Computed values

## scheelite-type barium molybdate (I4_1/a, No. 88)
r2SCAN+D4 results
remark: the highest polar mode's
transverse optical phonon frequency at the Γ point: 816 cm-1

## B1 calcium selenide
HSE06+D3 results
aggregate shear modulus: 39.2 GPa
isotropic Young's modulus: 95.6 GPa
polycrystalline Poisson's ratio ν: 0.218
elastic stiffness constant C11: 136 GPa
elastic stiffness constant C12: 17.0 GPa
elastic stiffness constant C13: 17.0 GPa

## Cu3SbSe4 (I-42m)
OFR2 results
elastic stiffness constant C33: 83.6 GPa
elastic stiffness constant C44: 30.2 GPa
elastic stiffness constant C66: 28.0 GPa

## β-KBiSe2, geometry: r2SCAN-rVV10
G0W0@PBE results
computed smallest direct band-gap energy E_g,dir: 2.18 eV
experimental value: KBiSe2 (alloy, Fm-3m): band gap = 0.84 eV (diffuse reflectance)

## AlB2-type zirconium diboride
optB88-vdW results
atomic volume: 10.3 Å³/atom
experimental value: volume = 10.18 Å³/atom (diffraction)

## NH6AsO4 (I-42d)
r2SCAN+D3 results
atomic volume: 9.1 Å³/atom
experimental value: volume = 9.53 Å³/atom (diffraction)

## trigonal TiBr2 (titanium dibromide) (P-3m1, No. 164)
vdW-DF2 results
computed energy band gap: 0.46 eV

## monoclinic BaAl4Se7 (Pc, No. 7)
PBEsol results
cell length a: 7.625 angstrom
unit-cell parameter b: 6.504 angstrom
cell length c: 14.638 angstrom
unit-cell angle β: 121.19 deg